Formula	Symmetry	System	experiment	Functional	Remark	Result
β-krypton difluoride	P42/mnm, tetragonal	at 2 gigapascals	-	BEEF-vdW	without LO-TO splitting	highest-frequency Γ mode without LO–TO splitting 507 1/cm
GeTe	P3m1	-	-	optB86b-vdW	-	electronic DOS in a window of about ±0.2 eV centered on the Fermi energy 0.148 states/eV per atom
rhombohedral F3O4PSn3	R3, rhombohedral	-	band gap = 4.31 eV (powder, 295 K, diffuse reflectance)	HSE06	-	calculated minimum vertical band gap 4.833 eV
tetragonal Ag2BeS4Sn	I-42m, tetragonal	-	-	r²SCAN	doubtful	mean κ_lat (T = 300 K) 1.144 W m-1 K-1; κ_L along the c axis at 300 K 0.730 W m-1 K-1; mean κ_lat of the monoisotopic crystal at T = 300 K 1.153 W m-1 K-1
Ga7PSb6	I-4m2	-	-	OFR2	doubtful: it includes the strain energy of another functional's geometry	ΔH_f -0.19 eV per atom
MgP4	P21/c	-	-	M06-HF	-	calculated band gap E_g 5.15 eV
TiV	Pm-3m	-	-	GGA-PBEsol	not the ground state; doubtful	V/N 14.6 Å3/atom
monoclinic ordered In0.5Ga0.5At3	C2, monoclinic	-	-	rVV10	-	ΔH_f -0.44 eV per atom
tetragonal InN3ScY	I4mm, tetragonal	under biaxial strain of +0.8% in the (001) plane	-	DSH	-	calculated band gap E_g 1.91 eV
rhombohedral NbO6Ta2W	R3, rhombohedral	-	-	PET-OMAD-S (machine-learned potential)	-	lowest optical-branch frequency at the BZ center (negative for an imaginary mode) 152.8 1/cm
rhombohedral LaN2Zr	R-3m, rhombohedral	at the lattice parameters of YZrN2	-	r²SCAN	-	calculated band gap E_g 0.00 eV
Ga3AlP4	R3m	-	-	PET-OMAD-S+D3(BJ) (machine-learned potential)	without LO-TO splitting	highest-frequency Γ mode without LO–TO splitting 453 1/cm